First-principles data

Within PBE, clinopyroxene MgGeO3 (C2/c) (at 6 GPa) is found to have a largest Mg–ligand distance in the first coordination shell of 2.151 Å and a change in cell volume of -4.726 %.

Within LDA, CoAl (#221) (in the RuAl lattice) is found to have a magnetic moment per atom of 0.00 μB/atom.

ordered ZrS₁.₅Se₀.₅ (#164) was studied in PBE+D3(BJ), where its electron band mass equals 0.55 mₑ.

Ca₃ZnO₄ (#221) was studied in LDA, where its hole effective mass mh* harmonically averaged over directions equals 0.992 mₑ, its Hill shear modulus equals 85.34 GPa, its E_Hill equals 211.4 GPa, its energy relative to the Imm2 phase equals -67.14 meV/atom and its Poisson's ratio νH in the Hill approximation equals 0.239.

Within PW91, YNi2B2C (I4/mmm) is found to have a V/N of 10.9 Å3/atom.

Na2SiO3 (Cmc21) was studied in PBEsol+D3, where its V/N equals 12.6 Å3/atom. Measurements on it find a volume of 12.58 Å³/atom (diffraction).

Within PBEsol, Co₃NiSi₂ (#38) is found to have a density ρ of 7.738 g/cm^3, an average nearest-neighbor distance ⟨dNN⟩ of 2.271 Å, a lattice parameter along the a axis of 3.949 Å, a cell parameter along the b axis of 2.664 Å, a lattice parameter c of 11.90 Å and a mean Si-site bond distance (CN = 14) of 2.540 Å.

Within HSE06, a sheet of WSSe (-1.5% biaxial strain in its plane) (remark: doubtful) is found to have a valence band maximum below the vacuum level of 6.09 eV.

Within PBEsol, Ba2AlTaO6 (P4/mmm) (+2% biaxial strain in the (001) plane, other dimensions held) (remark: doubtful) is found to have an average electronic part of the relative permittivity of 4.990.

Within SevenNet-0 (machine-learned potential), RuIrGeSi (#99) (remark: doubtful: it relaxed to a cell whose proportions differ from the given one's by over 8%; without LO-TO splitting) is found to have a maximum zone-center phonon frequency (no LO-TO splitting) of 390 cm-1.

Within PBE, Pd₃PtGe₂Si₂ (#6) is found to have a mean Pt-site bond distance (CN = 6) of 2.554 Å.

beta-FeB (Pnma) (no spin) was studied in LDA, where its V/N equals 7.5 Å3/atom. When FeB (Pnma) is measured, the volume is 8.23 Å³/atom (300 K, diffraction).

GeS₂ (#72) was studied in LDA, where its theoretical Eg (direct) equals 1.818 eV.

W2Mo (P-3m1) (-1.5% biaxial strain in the (0001) plane) was studied in PET-MAD-S 1.6 (machine-learned potential), where its lowest optical-branch frequency at the BZ center (negative for an imaginary mode) equals 165.2 cm-1.

hexagonal FeSe was studied in PET-OMat-S (machine-learned potential), where its V/N equals 16.7 Å3/atom. In experiments on FeSe (P63/mmc), the volume is 17.06 Å³/atom (diffraction).

Within PET-OMat-S (machine-learned potential), D023 ZrAl₃ (at 2 gigapascals) is found to have a V/N of 17.1 Å3/atom. In the lab, ZrAl3 (I4/mmm) at ambient pressure shows a volume of 17.26 Å³/atom (diffraction).

Within PBEsol, rock-salt SnTe (Fm-3m) (remark: doubtful; without LO-TO splitting) is found to have a maximum zone-center phonon frequency (no LO-TO splitting) of 28 cm-1. Experiment gives SnTe (Fm-3m) a zone-centre TO phonon of 3.2 meV (rock salt, 4 K).

Within PBE, TiNbAlC (#164) ([1-100] axis strained uniaxially by +1.2%) (remark: doubtful: the k-mesh, or the interpolation on it, may be too coarse) is found to have a density of states within about 0.2 eV of the Fermi energy of 0.319 states/eV per atom.

FePt (R-3m) was studied in PBE, where its density of states within about 0.2 eV of the Fermi energy equals 0.766 states/eV per atom, its average Fermi velocity equals 4.442 10⁵ m/s, its spin polarisation of the electronic states near the Fermi level equals -51.04 % and its maximum spin magnetic moment on a single atom equals 2.923 μ_B. In the lab, FePt (CuAuI type, P4/mmm) shows an ordered moment of 2.8 μB (for Fe, 300 K, atomically ordered).

Within r2SCAN, Sr₂TiFeO₆ (#225) is found to have a V/N of 11.4 Å3/atom.

Within PBE+D3(BJ), ZnTe (#216) is found to have a V/N of 29.3 Å3/atom. Measurements on ZnTe (F-43m) find a volume of 28.22 Å³/atom (diffraction).

FeNiB (#46) was studied in r2SCAN, where its density of states within about 0.2 eV of the Fermi energy equals 0.531 states/eV per atom, its spin polarisation of the electronic states near the Fermi level equals -59.27 % and its maximum spin magnetic moment on a single atom equals 2.437 μ_B.

Within PBE, RuSi₂ (#139) is found to have a V/N of 13.3 Å3/atom.

Al₂NP (#156) was studied in PET-OMat-S (machine-learned potential), where its C44 equals 53.99 GPa.